Simulation summary

## ScIn2P2As (P-6m2, hexagonal)
r²SCAN+D3(BJ) results
V/N: 27.6 Å3/atom

## CsPbI2Br (P4/mmm, tetragonal), at 4 GPa
PET-MAD-S 1.6 (machine-learned potential) results
V/N: 40.8 Å3/atom
measured: CsPbI2Br (P21/m) at ambient pressure: volume 48.16 Å³/atom (295 K, diffraction)

## MgZnO2 (Pm)
rigid-ion Morse (force field) results
V/N: 11.9 Å3/atom

## Ta2WMoSe8 (P3m1, trigonal)
PBE+D3(BJ) results
V/N: 20.5 Å3/atom

## B2AsN (R3m)
r²SCAN results
V/N: 9.8 Å3/atom

## Tm2CoB4 (Ibam, orthorhombic)
PBE results
V/N: 14.3 Å3/atom

## In2O (Pn-3m), at 2 GPa
MACE-MPA-0 (machine-learned potential) results
V/N: 21.2 Å3/atom

## MgHf2O5 (Cmcm, orthorhombic)
PBE results
V/N: 13.6 Å3/atom